{"formula": "chalcopyrite AgGaSe₂", "xc": "MACE-MPA-0 (machine-learned potential)", "remark": "without LO-TO splitting", "highest-frequency Γ mode without LO–TO splitting [1/cm]": 215, "experiment": "highest zone-centre phonon 252.1 cm⁻¹ (polarised infrared spectroscopy)"}
{"formula": "CdZn4Se5", "sg": "R3m", "case": "-2.25% biaxial strain in the (0001) plane", "xc": "PBEsol", "remark": "without LO-TO splitting", "highest-frequency Γ mode without LO–TO splitting [1/cm]": 245}
{"formula": "KYTe₂", "sg": "P3̄m1", "xc": "PET-OMat-S (machine-learned potential)", "remark": "without LO-TO splitting", "highest-frequency Γ mode without LO–TO splitting [1/cm]": 182}
{"formula": "VMoPt₄", "sg": "Pmmm", "xc": "PBEsol", "remark": "without LO-TO splitting", "highest-frequency Γ mode without LO–TO splitting [1/cm]": 232}
{"formula": "CdInGaSe2Te2", "sg": "C2", "xc": "r²SCAN", "remark": "without LO-TO splitting", "highest-frequency Γ mode without LO–TO splitting [1/cm]": 237}
{"formula": "InGaAl2N4", "sg": "C2/m", "xc": "PBEsol", "remark": "without LO-TO splitting", "highest-frequency Γ mode without LO–TO splitting [1/cm]": 679}
{"formula": "Ag₃NbS₂TeSe", "sg": "Cm", "case": "(001)-plane biaxial strain: -1%", "xc": "r²SCAN", "remark": "without LO-TO splitting", "highest-frequency Γ mode without LO–TO splitting [1/cm]": 392}
{"formula": "La₂PtCu", "sg": "Amm2", "xc": "MACE-MPA-0 (machine-learned potential)", "remark": "without LO-TO splitting", "highest-frequency Γ mode without LO–TO splitting [1/cm]": 116}
{"formula": "BaLu₂O₄", "sg": "Fd3̄m", "xc": "r²SCAN", "remark": "without LO-TO splitting", "highest-frequency Γ mode without LO–TO splitting [1/cm]": 593}
{"formula": "Si3C", "sg": "Imm2", "case": "-1.5% biaxial strain in the (001) plane", "xc": "Tersoff (force field)", "remark": "without LO-TO splitting", "highest-frequency Γ mode without LO–TO splitting [1/cm]": 1327}
{"formula": "Hf2GeSiO8", "sg": "Cmm2", "xc": "PBEsol", "remark": "without LO-TO splitting", "highest-frequency Γ mode without LO–TO splitting [1/cm]": 842}
{"formula": "CuAgZnSiSTe₃", "sg": "P1", "case": "(001)-plane biaxial strain: -1.6%", "xc": "r²SCAN", "remark": "without LO-TO splitting", "highest-frequency Γ mode without LO–TO splitting [1/cm]": 432}